Calculated properties

crystal; symmetry; case; functional; remark; calculated band gap [eV]; lab value
MgZnO2; P3m1; +0.8% biaxial strain in the (0001) plane; HSE06@PBE; -; 3.30; MgZnO2 (alloy, P63mc): band gap = 4.5 eV (film)
Sn2Cu3Ni3; No. 6; uniaxial strain ε = -2% along [100]; DFT (r2SCAN); -; 0.00; -
AlGa2BN4; No. 8; -; vdW-DF-cx; -; 2.03; -
tetragonal monostrontium ruthenate; No. 140; biaxial ε_∥ = +0.8%, (001) plane; DFT (PBEsol); -; 0.00; unstrained SrRuO3 (phase not stated): band gap = 0 eV (metallic, no gap)
rorisite (CaFCl); -; -; HSE06@PBE; -; 7.39; -
TaNbC2; P-6m2; P-6m2 order with 33% unlike pairs; DFT (PBE); -; 0.00; -
GeO2 (germanium oxide); No. 141; -; HSE03; -; 3.98; GeO2 (rutile, P42/mnm): band gap = 4.68 eV
ZrTa2Fe; P4/mmm; -; r²SCAN+rVV10; -; 0.00; -
gamma-tungstic oxide; -; uniaxial strain ε = +2% along [010]; DFT (PBEsol); -; 1.38; unstrained WO3 (P21/c): band gap = 2.7 eV
AlTaO4 (aluminium tantalate); No. 115; at a pressure of 8 GPa; r²SCANh; -; 4.35; -
AlInSc2N4; No. 160; R3m atomic arrangement with 30% mixed pairs; DFT (r2SCAN); -; 1.47; -
Si2N2O; Cmc21; +2% uniaxial strain along [100], other dimensions held; PBE+D3(BJ); -; 4.70; -
K5TeCl3; No. 189; -; DFT (PBEsol); -; 0.62; -
NaSrTa2O6; Cmmm; -1% biaxial strain in the (001) plane; LAK; -; 0.00; -
Pb2SnGe3; No. 119; -; r²SCAN+D3(BJ); -; 0.00; -
SiGe; No. 156; -; GW (G0W0 from PBE); doubtful: the step to a band edge, which was taken from another method's bands, may not hold here; 0.58; Si0.5Ge0.5 (alloy, amorphous): optical gap = 1.43 eV (film, hydrogenated a-Si,Ge:H, about 50 at.% Ge, magnetron sputtered, Tauc plot)
WMoSe4; -; sheet, -1.6% biaxial strain in its plane; HSE06@PBE; -; 2.00; -
lonsdaleite (C); P63/mmc; -; hybrid DFT (HSE06); -; 4.43; C (diamond, Fd-3m): band gap = 5.4 eV (300 K)
Ta3Hf2C5; No. 12; uniaxial strain ε = -3% along [010]; DFT (PBE); -; 0.00; -
Zr2LaKSe6; No. 123; at a pressure of 1.5 GPa; hybrid DFT (HSE06); doubtful: the step to a band edge, which was taken from another method's bands, may not hold here; 0.39; -
MgSnGe2N4; No. 8; -; DFT (PBEsol); -; 0.83; -
CuCo7; No. 12; +1% strain along [001], no Poisson relaxation; DFT (PBEsol); -; 0.00; -
Li2SnBr4Cl2; I4/mmm; -; hybrid DFT (HSE06); -; 2.60; -
Zn2SnGeO6; R3; +2% uniaxial strain along [0001]; HSE06@PBE; -; 3.84; -
4H-ZnS; P63mc; +3% biaxial strain in the (0001) plane, other dimensions held; DFT (PBE); -; 1.75; unstrained ZnS (4H, P63mc): band gap = 3.85 eV
B2 caesium chloride; -; -; PW91; -; 5.07; band gap = 8.3 eV (CsCl type, mostly low-temperature values)
Sr2PtO2S2; Imm2; -; r²SCAN+rVV10; -; 0.00; -
Hf2Zr5N7; R-3m; -1.5% biaxial strain in the (0001) plane; DFT (PBE); -; 0.00; -
Zn2SSe; No. 31; -; revPBE; -; 1.54; -
Zr2LaNaO6; No. 44; -; HSE06@PBE; -; 5.61; -
VWN2; Pmm2; -2.4% uniaxial strain along [001], other dimensions held; DFT (PBE); -; 0.00; -
HfSiO4; Cmmm; -1% biaxial strain in the (001) plane; GW (G0W0 from PBE); -; 3.83; unstrained HfSiO4 (amorphous): band gap = 6.0 eV